ZnSe [P4/nmm] by PBE+D3(BJ) -> cell volume per atom 21.5 Å^3/atom; vs observed: ZnSe (F-43m): volume 22.76 Å³/atom (diffraction)
ordered Si1.25Ge1.75N4 [No. 1] by SevenNet-0 (machine-learned potential) -> incompressibility 176 GPa